DFT results

Q: What does DFT (r2SCAN) give for Ta2WOs (space group Fm-3m)?
A: The V/N is 16.3 A^3/atom.

Q: What does r²SCAN+rVV10 give for Ca5Y3S8 (space group R-3m)?
A: The V/N is 21.9 A^3/atom.

Task: estimate the DFT (r2SCAN) result for behierite (tantalum borate).
Answer: V/N 8.8 A^3/atom
As measured, it has a volume of 8.82 Å³/atom (diffraction).

Q: What does rev-vdW-DF2 give for Pt2TlBi (space group P-6m2)?
A: The V/N is 22.4 A^3/atom.

Q: What does r²SCAN+U give for molybdenum(III) metaphosphate (space group Cc)?
A: The V/N is 13.1 A^3/atom.
As measured, MoP3O9 (Cc) has a volume of 12.89 Å³/atom (diffraction).

Task: estimate the r²SCAN+U result for CaMn2SnO6 (space group R3).
Answer: V/N 11.8 A^3/atom

Task: estimate the r²SCAN+rVV10 result for Cs2Sr3I8 (space group C2/m).
Answer: V/N 53.8 A^3/atom

Task: estimate the DFT (r2SCAN) result for Li2Ca3Ga9 (space group Immm).
Answer: V/N 19.0 A^3/atom

Q: What does DFT (r2SCAN) give for MgRh2Ge (space group Fm-3m)?
A: The V/N is 13.8 A^3/atom.

Task: estimate the r²SCAN+U result for åkermanite-type Ba2CoGe2O7.
Answer: V/N 16.4 A^3/atom
As measured, it has a volume of 16.32 Å³/atom (300 K, diffraction).

Task: estimate the DFT (r2SCAN) result for Al5TaN6 (space group C2/m).
Answer: V/N 8.8 A^3/atom

Task: estimate the vdW-DF-cx result for Bi2Ge3Se6 (space group R-3m).
Answer: V/N 24.8 A^3/atom

Q: What does r²SCAN+rVV10 give for Ba6ZrS8 (space group Fm-3m)?
A: The V/N is 32.7 A^3/atom.

Q: What does DFT (r2SCAN) give for ScNi4Sn (space group F-43m)?
A: The V/N is 13.3 A^3/atom.
Measurements on it find a volume of 13.67 Å³/atom (diffraction).

Q: What does DFT (r2SCAN) give for Ca3RuO6 (space group R-3)?
A: The V/N is 13.7 A^3/atom.

Task: estimate the DFT (r2SCAN) result for Mg2Fe2O5 (space group Cmcm).
Answer: V/N 9.7 A^3/atom